1. YNbN2 (space group P63/mmc): DFT (PBEsol) lowest optical phonon at the zone centre (negative if imaginary) 117.4 cm⁻¹
2. CdZn3Se4 (space group P-43m): PBEsol on HSE06 bands+SOC electron mobility at 300 K (mean over directions) 733.5 cm²/(V s), hole mobility at 300 K (mean over directions) 53.63 cm²/(V s)
3. MgRuCoSi (space group F-43m): SCAN energy of formation -0.37 eV per atom
4. Sr2Ca4TeSe5 (space group C2), [100], [010] shear strain component = +2.25%: DFT (PBEsol) energy relative to the unstrained cell 1.319 meV/atom, shear stress 0.677 GPa
5. Y2AlGaN4 (space group C2/m): HSE06 hybrid DFT calculated smallest direct gap 2.747 eV
6. Na4H2O2BrCl (space group Pm): DFT (PBEsol) lowest optical phonon at the zone centre (negative if imaginary) 63.05 cm⁻¹, mean electronic relative permittivity 2.641, long-wavelength refractive index (mean over directions) 1.625
7. CsInBr2 (space group R-3m): r2SCAN meta-GGA (remark: doubtful) hole mass (harmonic mean over directions) 1.663 m_e
8. NiCu (space group Pmmn): PBEsol+SOC density of states within about 0.4 eV of the Fermi level 1.255 states/eV per atom, largest spin moment on one atom 0.241 μB, largest orbital moment on one atom, in size 0.023 μB
9. GaB2P2Sb (space group P3m1): SevenNet-l3i5 (machine-learned potential) lowest optical phonon at the zone centre (negative if imaginary) 93.20 cm⁻¹
10. Hf2TiRu3Fe3Si3 (space group Imm2): r2SCAN meta-GGA volume 13.2 Å³ per atom
11. Cu3Si2 (space group R-3m): optB88-vdW density of states within about 0.2 eV of the Fermi level 0.269 states/eV per atom
12. TiMo6 (space group R-3m): HSE06 hybrid DFT density of states within about 0.2 eV of the Fermi level 0.410 states/eV per atom
13. BaSe3 (space group Aea2): PET-OMAD-S (machine-learned potential) energy of formation -1.00 eV per atom
14. B2AsP (space group P-4m2), 2:2 superlattice: r2SCAN meta-GGA (remark: doubtful) mean electronic relative permittivity 9.036, long-wavelength refractive index (mean over directions) 3.006
15. YVO4 (space group I41/amd), +4.5% shear strain between [001] and [100]: vdW-DF-cx (remark: without LO-TO splitting) top optical phonon 904 cm⁻¹ [lab value: unstrained YVO4 (I41/amd): highest zone-centre phonon 891 cm⁻¹ (powder, FT-Raman)]
16. Nb4C2SiSn (space group P-6m2): WC (remark: doubtful: it includes the strain energy of another functional's geometry) energy of formation -0.59 eV per atom
17. Zn5S3Se2 (space group C2): PBEsol+D3(BJ) (remark: doubtful: it includes the strain energy of another functional's geometry) energy of formation -0.76 eV per atom
18. Ti3Ru (space group Cmcm): DFT (PBEsol) density of states within about 0.2 eV of the Fermi level 1.015 states/eV per atom, shear modulus (Hill average) 59.27 GPa, Young's modulus (Hill average) 158.3 GPa, energy relative to the Immm structure 39.67 meV/atom, Poisson's ratio (Hill average) 0.335, longitudinal speed of sound in a polycrystal 5.976 km/s
19. LiSrTlCl6 (space group P312): DFT (PBEsol) hole mass (harmonic mean over directions) 1.321 m_e, shear modulus (Hill average) 4.23 GPa, Young's modulus (Hill average) 11.86 GPa, elastic constant C11 33.10 GPa, elastic constant C12 19.16 GPa
20. gamma-FeSi2: r2SCAN-L density of states within about 0.2 eV of the Fermi level 0.886 states/eV per atom, mean Fermi velocity 4.049 10⁵ m/s
21. SrPbCu2P2 (space group P-3m1), at the lattice parameters of SrPbCu2As2: HSE06 hybrid DFT lowest optical phonon at the zone centre (negative if imaginary) 38.76 cm⁻¹
22. In2Ga5P6Sb (space group R3m): HSE06 hybrid DFT volume 23.0 Å³ per atom
23. KMgCuS2 (space group P2/c), at p = 1.5 GPa: r2SCAN meta-GGA volume 22.2 Å³ per atom
24. NbRuSi (space group P-6m2), on the lattice of NbRuGe: r2SCAN meta-GGA density of states within about 0.2 eV of the Fermi level 0.516 states/eV per atom, mean Fermi velocity 5.485 10⁵ m/s
25. Ta2Ru (space group I4/mmm): DFT-LDA energy of formation -0.25 eV per atom
26. La2YCu3O6 (space group C2/m): DFT (PBEsol) transverse speed of sound in a polycrystal 2.327 km/s, elastic Debye temperature 305.6 K
27. Zr2NbIr2 (space group Immm): r2SCAN meta-GGA volume 19.2 Å³ per atom
28. K2BaSnI6 (space group R3): r2SCAN meta-GGA (remark: doubtful) hole mass (harmonic mean over directions) 1.612 m_e
29. YScSbAsO8 (space group I-4m2): DFT-LDA (remark: doubtful: it includes the strain energy of another functional's geometry) energy of formation -2.58 eV per atom
30. GaAl2P3 (space group P3m1): DFT (PBEsol) volume 20.3 Å³ per atom
31. NiCuZnAl (space group P4mm): MS-PBEl density of states within about 0.2 eV of the Fermi level 0.336 states/eV per atom, mean Fermi velocity 8.171 10⁵ m/s
32. SrMgIn2 (space group Fm-3m): mBEEF energy of formation -0.35 eV per atom